DFT results

PBEsol predicts that a (100) film of WP (about 8 Å thick, with Bi for the outermost P) has a density of states within about 0.2 eV of the Fermi energy of 0.531 states/eV per atom.

HSE03 predicts that MoSnSi (space group P3212) has a computed minimum direct band gap of 0.748 eV.

PBE predicts that Nb2GaC (space group P63/mmc) has a density of states within about 0.2 eV of the Fermi energy of 0.412 states/eV per atom.

rigid-ion Morse (force field) predicts that MgZn3O4 (space group P-43m) has a Voigt–Reuss–Hill shear modulus of 35.85 GPa, an E_VRH of 99.26 GPa and an energy of mixing ΔE_mix (reference states: ZnO and MgO, both in space group F-43m) of -0.14 meV per atom.

PBE predicts that a (100)-oriented surface of GeSiO4 (space group Cmmm) (9.2 Å film) has an EA of 5.40 eV.

PBE gives a (110)-oriented surface of α-Ta (11.6 Å film) a surface energy per unit area of 2.58 J m⁻². In the lab, Ta (Im-3m) shows a mean surface energy of 2.5 J/m² (solid-vapor, at the melting point).

GFN1-xTB (tight binding) predicts that the point defect V_Si^× (next to 1 C) in Si4CGe3 (space group Amm2) (32-atom cell) has a density of states within about 0.4 eV of the Fermi energy of 0.258 states/eV per atom.

LDA predicts that a two-dimensional crystal of TiSnS4 (space group P2/m) (1 layer) (remark: doubtful: it includes the strain energy of another functional's geometry) has an E_form of -0.86 eV per atom.

PW91 gives a neutral C-on-S antisite in Nb2SC MAX phase (space group P63/mmc) (32-atom cell, from the pure elements) (remark: doubtful: it includes the strain energy of another functional's geometry) a defect formation enthalpy ΔHf of 1.40 eV.

PBE gives the (11-20) surface of eta-Hf3N2 (space group R-3m) (6.4 Å film) an electron work function of 3.28 eV.

PBEsol predicts that MgAl2 (space group P-3m1) has a density of states within about 0.4 eV of the Fermi energy of 0.424 states/eV per atom.

MS2 gives Zn2SeS (space group P-4m2) (remark: doubtful: it includes the strain energy of another functional's geometry) an energy of mixing ΔE_mix (reference states: ZnS and ZnSe, both in space group F-43m) of 9.024 meV per atom.

PBE predicts that a neutral Sb interstitial in InGaAsSb (space group R3m) (52-atom cell, from the pure elements) (remark: doubtful: it includes the strain energy of another functional's geometry) has a defect formation enthalpy ΔHf of 3.21 eV.

HSE06 gives the point defect La_Ba in Ba2SrO3 (space group P-3m1) (25% La) (remark: doubtful: the moment doesn't fit the electron count, so bands are partly filled on this k-mesh) a computed maximum gap around the Fermi energy of 2.847 eV, a computed highest occupied to lowest unoccupied eigenvalue gap of 0.000 eV, a cell spin magnetic moment of 0.503 μB and a largest local magnetic moment (spin contribution) of 0.045 μB.

PBE predicts that Mg2TeSe (space group P-4m2) has a V/N of 30.5 Å^3/atom.

PET-OMat-S (machine-learned potential) predicts that high-temperature clinoenstatite (MgSiO3) (space group C2/c) has a V/N of 11.2 Å^3/atom. Experiment gives MgSiO3 (Pbca) a volume of 10.40 Å³/atom (diffraction).

PBE gives a (11-20)-oriented surface of TiTaC2 (space group R-3m) (7.7 Å film) an electron work function of 3.99 eV.

PET-MAD-S 1.6+D3(BJ) (machine-learned potential) gives Bi2Sb2SeTe5 (space group C2/m) an E_form of -0.25 eV per atom.

MS2 gives a neutral H interstitial in ReSTe (space group I-4m2) (24-atom cell, from the pure elements) (remark: doubtful: it includes the strain energy of another functional's geometry) a defect formation enthalpy ΔHf of 1.40 eV.

PBEsol predicts that the point defect C_P in MoP (space group P6_3/mmc) (25% C) has a density of states within about 0.4 eV of the Fermi energy of 0.423 states/eV per atom.

PBE predicts that TaCoMo (space group P3m1) has a density of states within about 0.4 eV of the Fermi energy of 1.135 states/eV per atom, a spin polarization around the Fermi energy of -7.82 % and a largest local magnetic moment (spin contribution) of 1.558 μB.

PBE gives a (010)-oriented surface of SnSi2CGe2 (space group Cm) (5.5 Å film) a density of states within about 0.2 eV of the Fermi energy of 0.354 states/eV per atom.

LDA predicts that TiVO4 (space group Cmmm) has a density of states within about 0.2 eV of the Fermi energy of 0.499 states/eV per atom, a spin polarization around the Fermi energy of 98.13 % and a largest local magnetic moment (spin contribution) of 1.036 μB.

MACE-MPA-0 (machine-learned potential) gives the point defect V_Nb^× (site 2 of 2) in HfTaNb2N4 (space group P3m1) (32-atom cell, from the pure elements) a defect formation enthalpy ΔHf of 2.04 eV.